DFT results

HSE06 hybrid DFT predicts that BaNb2Bi2O11 (space group R-3m) has a calculated VBM–CBM gap of 2.16 eV.
DFT (PBE) predicts that Ti₂TaMoSi₄ (space group No. 25) (biaxial ε∥ = +0.75%, (001) plane) has an a of 3.054 Å, a lattice parameter b of 8.195 Å, a cell length c of 4.872 Å, a crystallographic density Dx of 6.604 g/cm³, a mean nearest-neighbor separation of 2.634 Å and a minimum first-shell distance around Ta of 2.684 Å.
PET-OMat-S (machine-learned potential) gives SrY₂CoO₅ (space group No. 71) a G_VRH of 54.25 GPa, an isotropic Young's modulus in the Voigt–Reuss–Hill (VRH) scheme of 139.9 GPa, a Poisson's ratio (Voigt–Reuss–Hill average) of 0.290, a polycrystalline longitudinal sound velocity of 5.779 km s⁻¹, a transverse elastic wave velocity in the polycrystal of 3.144 km s⁻¹ and a θD from elastic constants of 437.5 K.
DFT (PBEsol) gives YSc₄N₅ (space group No. 87) (remark: doubtful) a G_VRH of 152.1 GPa, an isotropic Young's modulus in the Voigt–Reuss–Hill (VRH) scheme of 364.1 GPa, a C11 of 404.8 GPa, a C12 of 99.69 GPa, a C13 of 99.30 GPa and a C33 of 393.9 GPa.
DFT (PBE) predicts that V₃MoO₆ (space group No. 146) (under uniaxial strain of +1.2% in the [0001] direction) (remark: doubtful) has an average strain perpendicular to the loading direction of -0.536 %.
DFT-LDA gives VIr₂NbO₈ (space group No. 44) a volume per atom of 10.5 Å³ per atom.
GFN1-xTB (tight binding) gives GeSi9 (space group I-4m2) (+1.6% uniaxial strain along [100]) an electron band mass of 0.37 mₑ.
r2SCAN meta-GGA gives cadmium selenate (CdSeO₄) (space group No. 63) (+2.25% strain along [100], no Poisson relaxation) a total energy per atom referenced to zero strain of 3.069 meV per atom and a σ_uniaxial (tensile > 0) of 2.959 GPa.
SevenNet-l3i5 (machine-learned potential) predicts that murashkoite (iron monophosphide) (biaxial ε∥ = +3%, (010) plane) has a volume per atom of 11.4 Å³ per atom. In the lab, unstrained FeP (Pnma) shows a volume of 11.80 Å³/atom (diffraction).
r2SCAN meta-GGA predicts that CdV₂As₂O₁₀ (space group No. 43) has a total magnetic moment per atom of 0.13 μB per atom.
MACE-MPA-0 (machine-learned potential) predicts that B2 TiRu (biaxial ε∥ = +3.6%, (111) plane) has a total energy per atom referenced to zero strain of 35.71 meV per atom and a mean biaxial stress (tension positive) of 10.37 GPa.
r2SCAN meta-GGA predicts that α-W2C (space group P-3m1) (-0.8% biaxial strain in the (0001) plane) has a mean density of states in a window of roughly ±0.2 eV centred on EF of 0.466 states/eV per atom, a ⟨vF⟩ of 7.117 10⁵ m/s, a total energy per atom referenced to zero strain of 2.088 meV per atom and a mean biaxial stress (tension positive) of -3.398 GPa.
RPBE predicts that lanthanum arsenide (LaAs) (space group No. 225) (cell parameters taken from LaP) (remark: without LO-TO splitting) has an ω_max(Γ) of 135 1/cm.
DFT (PBE) predicts that TiVO4 (space group P21/m) (-4.5% biaxial strain in the (100) plane) (remark: doubtful: the cell's symmetry or starting geometry may have kept it from a lower structure) has an a of 6.153 Å, a crystallographic density Dx of 2.878 g/cm³, a mean nearest-neighbor separation of 1.782 Å, a minimum first-shell distance around V of 1.704 Å, a distance from vanadium to the furthest atom in its first coordination sphere of 1.914 Å and a lattice strain perpendicular to the (100) planes of 4.552 %.
AM05 gives iridium (Ir) (space group No. 229) (remark: doubtful) a total magnetic moment per atom of 0.39 μB per atom.
DFT (PBEsol) predicts that BiGaO₃ (space group No. 161) (biaxial ε∥ = -0.75%, (0001) plane) has an a of 5.483 Å, a cell length c of 13.74 Å, a crystallographic density Dx of 9.099 g/cm³, a mean nearest-neighbor separation of 2.009 Å, a minimum first-shell distance around Bi of 2.314 Å and a distance from bismuth to the furthest atom in its first coordination sphere of 2.453 Å.
r2SCAN meta-GGA predicts that YAlO3 (space group R-3c) has a calculated VBM–CBM gap of 5.73 eV.
DFT (PBEsol) gives PZT 50/50 (Pb₂ZrTiO₆) (space group No. 107) (biaxial ε∥ = -0.75%, (001) plane) a volume per atom of 13.3 Å³ per atom.
rVV10 predicts that Ge₂SSe (space group No. 38) has a volume per atom of 22.9 Å³ per atom.
r2SCAN meta-GGA predicts that SnSi₅Ge₆ (space group No. 156) (biaxial ε∥ = -3%, (0001) plane) has a volume per atom of 21.4 Å³ per atom.
r2SCAN+D3(BJ) gives Ag₂CuSn (space group No. 119) (remark: doubtful) a ⟨vF⟩ of 9.701 10⁵ m/s.
DFT (PBE) gives aluminum nitride (AlN) (biaxial ε∥ = +1%, (0001) plane) a volume per atom of 10.8 Å³ per atom. When unstrained AlN (P63mc) is measured, the volume is 10.43 Å³/atom (diffraction).
PBE+U gives CsPtCoF6 (space group Imma) a max. atomic spin moment ms of 2.790 μ_B.
DFT (PBEsol) predicts that Ta₂CAl (space group No. 166) has a crystallographic density Dx of 11.52 g/cm³, a mean nearest-neighbor separation of 2.344 Å, an a of 3.080 Å, a cell length c of 21.11 Å and a mean distance d_avg of the 12 nearest atoms from the Al site of 2.991 Å. When Ta2CAl (P63/mmc) is measured, the density is 11.46 g/cm³.